Crystal  Space group  Functional  Result  observed
Sn2GeSTe2  P3m1  GGA-PBEsol  a-axis length 4.221 Å; lattice constant c 10.46 Å; density 6.149 g/cm3; nearest-neighbor distance averaged over all atoms 2.893 Å  -
wurtzite MgTe  -  GGA-PBEsol  cell volume per atom 33.3 A^3/atom  volume 33.00 Å³/atom (diffraction)